HSE06 gives Au2TlI3 (C2/m) a calculated smallest direct gap of 2.11 eV. HSE06 predicts that MgNaP (P-62m) has a calculated smallest direct gap of 1.00 eV. r2SCAN+U gives nadorite (PbSbO2Cl) a calculated smallest direct gap of 2.36 eV. HSE06 predicts that Cu2HfTe3 (C2/m) has a calculated smallest direct gap of 0.79 eV. HSE06 predicts that AuNa5O3 (Cccm) has a calculated smallest direct gap of 1.83 eV. HSE06 predicts that TaCuSr2O6 (I4/m) has a calculated smallest direct gap of 1.31 eV. HSE06 gives K2BaI4 (I-42d) a calculated smallest direct gap of 4.95 eV. HSE06 gives AgNaTe (F-43m) a calculated smallest direct gap of 1.44 eV. r2SCANh predicts that W2LuLiO8 (C2) has a calculated smallest direct gap of 5.03 eV, a calculated band gap with SOC of 5.00 eV, a ρ_calc of 7.96 g/cm³ and a decomposition energy ΔEd (compound minus competing phases) of 34 meV per atom. HSE06 gives Tl3KF6 (R3) a calculated smallest direct gap of 4.51 eV, a ρ_calc of 6.09 g/cm³ and a decomposition energy ΔEd (compound minus competing phases) of 12 meV per atom. HSE06 predicts that CoBaO2 (P3121) has a calculated smallest direct gap of 2.61 eV. r2SCAN+U gives scheelite VGdO4 a calculated smallest direct gap of 3.30 eV. In experiments on BiAgCs2Br6 (Fm-3m), the smallest direct gap is 2.5 eV (film, optical absorption). HSEsol gives BiAgCs2Br6 (C2) a calculated smallest direct gap of 1.62 eV, a ρ_calc of 4.93 g/cm³ and a decomposition energy ΔEd (compound minus competing phases) of 19 meV per atom. HSE06 predicts that ZrAg2Rb2S4 (C222) has a calculated smallest direct gap of 3.42 eV. r2SCAN predicts that cubic CaSiO3 perovskite (Pm-3m) has a calculated smallest direct gap of 5.97 eV. HSE06 predicts that HgPt2I6 (C2/c) has a calculated smallest direct gap of 2.04 eV.